Calculated properties

crystal, space group, system, measured, method, theoretical band gap [eV]
ordered CdSe0.25Te0.75, "Pm, #6", biaxially strained by -1.5% in the (001) plane, -, DFT (PBEsol), 0.41
half-Heusler GeIrTa, -, cell parameters taken from TaIrSi, "unstrained GeIrTa (cubic half-Heusler (LiAlSi-type), F-43m): band gap = 1.64 eV (ceramic, 300 K, UV-vis diffuse reflectance)", HSE06 hybrid DFT, 1.63
SrYCuSe3, Cmcm, -, -, Hartree-Fock+SOC, 7.72
cristobalite-type AsBO4, -, -, -, RS-DDH, 8.23
ordered Cd0.2Hg0.8Te, "I-4, #82", -, "Cd0.2Hg0.8Te (alloy, F-43m): band gap = 0.15 eV (295 K, standard empirical value)", B1WC, 0.35
Cu2GaO4Sc, "P-3m1, #164", "+2.25% (0001) biaxial strain, out-of-plane dimension fixed", -, DFT (PBEsol), 0.83
F6Tl2Zr, "P-3m1, #164", biaxially strained by +2% in the (0001) plane, -, HSE06 hybrid DFT, 6.11
famatinite In0.25Ga0.75As, -, external pressure of 3 GPa, "In0.25Ga0.75As (alloy, F-43m): band gap = 1.18 eV (film, strained on GaAs, optical measurement)", DD-PBE0, 0.86